Simulation summary

With DFT (r2SCAN), we obtain for the La2AlI3 (0001) surface (P-6m2, No. 187) a surface energy of 0.02 J/m².
With r²SCAN, at 300 K with vibrations, we obtain for Cd4BeS5 (I-4, No. 82) a volume at 300 K with vibrations by r2SCAN of 22.83 Å³ per atom.
Calculations on BaPdP2O7 (Pnma, No. 62) with G0W0 with the Bethe-Salpeter equation (from r²SCAN) yield a calculated optical gap by G0W0 and the Bethe-Salpeter equation of 1.82 eV, an energy of the lowest direct exciton by G0W0 and the Bethe-Salpeter equation of 1.84 eV and a calculated binding energy of the exciton that the optical gap counts of 2.26 eV.
With r²SCAN with the gap of HSE06, with independent particles, we obtain for Zn2BeTe3 (Imm2, No. 44) a film's extinction coefficient k at 633 nm of 0.00 and a film's refractive index n at 633 nm of 2.88.
Calculations on TlSbSiO5 (R-3, No. 148) with r²SCAN+rVV10 yield a net moment of 0.00 μB per atom.
Calculations on BeAl2O4 (R-3) with DFT (r2SCAN) yield a share of the positive part of the expansion at 300 K that modes with a negative Grüneisen parameter cancel, by r2SCAN of 30 % and a mean linear thermal expansion at 300 K in the full quasi-harmonic approximation by r2SCAN of 1.9 10⁻⁶/K. When BeAl2O4 (alexandrite, Pnma) is measured, the linear thermal expansion coefficient is 6.3 10⁻⁶/K.
Calculations on Ga2SiTe (I-42d) (carriers: holes) with a thermal average over PBEsol's bands (fitted to HSE06's, with spin-orbit coupling) yield a holes' conductivity mass on HSE06's bands of 0.347 mₑ.
With Boltzmann equation in r²SCAN+rVV10, with Y's mass set to 45, we obtain for LiY3MgAs4 (R3m, No. 160) (temperature: 300, mass of: Y, mass: 45.0) a share of the lattice thermal conductivity that is tunnelling between modes at 300 K by the Boltzmann equation in r2SCAN, with one element's mass changed of 1.45 %, a share of the heat-carrying phonons' scattering that is by four-phonon collisions at 300 K by the Boltzmann equation in r2SCAN, with one element's mass changed of 6.8 %, a free path beyond which half of the heat is carried at 300 K by the Boltzmann equation in r2SCAN, with one element's mass changed of 40.9 nm, a lattice thermal conductivity along a at 300 K by the Boltzmann equation in r2SCAN, with one element's mass changed of 12.59 W/(m K), a lattice thermal conductivity along b at 300 K by the Boltzmann equation in r2SCAN, with one element's mass changed of 12.59 W/(m K) and a lattice thermal conductivity along c at 300 K by the Boltzmann equation in r2SCAN, with one element's mass changed of 9.88 W/(m K).
Calculations on Ni2Rh2Pt (I4/mmm, No. 139) with DFT (r2SCAN) yield an energy of formation of -0.02 eV per atom.
Calculations on Zn2Sc2O5 (R3m, No. 160) with hybrid DFT (HSE06) yield a calculated band gap of 4.26 eV.
With Boltzmann equation in PET-MAD, on a structure that the potential relaxed and DFT didn't, we obtain for HfO (P-62m, No. 189) (temperature: 300) (remark: without scattering by electrons) a mean lattice thermal conductivity at 300 K by the Boltzmann equation in a learned potential of 42.83 W/(m K), a lattice thermal conductivity in its best direction at 300 K by the Boltzmann equation in a learned potential of 50.03 W/(m K), a lattice thermal conductivity in its worst direction at 300 K by the Boltzmann equation in a learned potential of 39.22 W/(m K), a ratio of the best direction's lattice thermal conductivity to the worst's at 300 K by the Boltzmann equation in a learned potential of 1.28, a mean lattice thermal conductivity with one isotope of each element at 300 K by the Boltzmann equation in a learned potential of 49.05 W/(m K) and a lattice thermal conductivity along a at 300 K by the Boltzmann equation in a learned potential of 39.22 W/(m K).
Calculations on Ga9ON7 (P3m1, No. 156) with DFT (r2SCAN) yield a density of 5.96 g/cm³, an energy above competing phases of 152 meV/atom, a cohesive energy of 4.24 eV/atom and a states at Fermi level of 0.10 per eV per atom.
Calculations on Nb2O5 (C2, No. 5) with DFT (r2SCAN) yield a volume of 11.3 Å³ per atom. Measurements on Nb2O5 (C2/c) find a volume of 11.91 Å³/atom (diffraction).
With r²SCAN+rVV10, we obtain for the ZnGaAl2 (001) surface (P4/mmm, No. 123) a surface energy of 1.01 J/m².
With GW (G0W0 from r²SCAN), we obtain for Rb3Li4Mg4H5F10 (Cmmm, No. 65) (start: r²SCAN) a calculated band gap of 9.62 eV.
Calculations on Ge2Te3 (R-3) with r²SCAN+D4 yield a net moment of 0.00 μB per atom.
Calculations on BeSi3B21P3 (Pm, No. 6) with DFT (r2SCAN) yield a density of 2.54 g/cm³, an energy above competing phases of 84 meV/atom and a cohesive energy of 5.82 eV/atom.
Calculations on IrOs2SbTe5 (Pnma, No. 62) with DFT (r2SCAN) yield a density of 10.40 g/cm³, an energy above competing phases of 59 meV/atom and a cohesive energy of 4.34 eV/atom.
With r²SCAN+rVV10, we obtain for Cs2TlAs3P4 (Pnma) a density of 4.41 g/cm³, an energy above competing phases of 21 meV/atom and a cohesive energy of 3.08 eV/atom.
With hybrid DFT (HSE06), we obtain for Mg2BN2Cl (P-6m2, No. 187) a calculated least direct gap of 4.38 eV, a density of 2.53 g/cm³ and an energy above competing phases of 34 meV/atom. Experiment gives Mg2BN2Cl (orthorhombic) a density of 2.385 g/cm³ (powder, X-ray density).
With r²SCANh, we obtain for K2CdSiTe4 (I-42m, No. 121) a calculated least direct gap of 1.99 eV, a calculated band gap with spin-orbit coupling of 1.77 eV, a density of 4.50 g/cm³ and an energy above competing phases of -11 meV/atom.
Calculations on Ti4TaB4N3 (P-3m1, No. 164) with DFT-PBEsol yield an energy of formation of -1.40 eV per atom.
Calculations on Si2B6As (Ccce) with r²SCAN+rVV10 yield a volume of 11.9 Å³ per atom.
Calculations on wurtzite CdSe (P63mc) with r²SCAN+rVV10 yield a net moment of 0.00 μB per atom.
Calculations on the GeNBr (010) surface (Pca21, No. 29) with DFT (r2SCAN) yield an ionization potential of 7.10 eV.
Calculations on BaPdS2 (Cmcm, No. 63) with AMSET without the carriers' screening of phonons (r²SCAN's bands fitted to HSE06's, with spin-orbit coupling) yield a mobility of electrons at 600 K by AMSET of 8 cm²/(V s), a peak power factor with electrons at 600 K by AMSET of 7.6 μW/(cm K²), a Seebeck coefficient with 10¹⁹ electrons per cm³ at 600 K by AMSET of -322 μV/K, a peak figure of merit with electrons at 600 K for an assumed lattice of 0.24, a mobility of electrons at 600 K by AMSET along the second-best axis of 6 cm²/(V s) and a rate at which polar phonons scatter electrons in the pure crystal at 600 K of 366.2 per ps.
Calculations on CdInTeI (R3m, No. 160) (temperature: 300) with Boltzmann equation in r²SCAN+rVV10 yield a mean width of the phonons, as a share of their frequency, at 300 K by the Boltzmann equation in r2SCAN of 8.00 %.
Calculations on cubic inverse perovskite Ca3GeO (temperature: 300, doping: 18) with scattering in proportion to the density of states in r²SCAN yield a Seebeck coefficient with 10¹⁸ electrons per cm³ at 300 K, with scattering in proportion to the density of states of -254 μV/K and a Seebeck coefficient with 10¹⁸ holes per cm³ at 300 K, with scattering in proportion to the density of states of 283 μV/K.
With strained cells' levels (r²SCAN, without spin-orbit coupling), we obtain for SrCdO2 (R-3m, No. 166) (temperature: 600, bands: hse06, carriers: holes, doping: 21) a holes' deformation potential of 0.9 eV.
With r²SCAN+U, we obtain for CuAlF5 (C2/c, No. 15) a density of 3.91 g/cm³ and an energy above competing phases of 25 meV/atom.
With DFT (r2SCAN), we obtain for CuAl2-type FeSn2 a density of 8.45 g/cm³, an energy above competing phases of 124 meV/atom, a cohesive energy of 3.60 eV/atom and a states at Fermi level of 0.18 per eV per atom.
Calculations on CaZr2Ge2O6(BO3)2 (R-3, No. 148) with DFT (r2SCAN) yield an energy of formation of -2.83 eV per atom.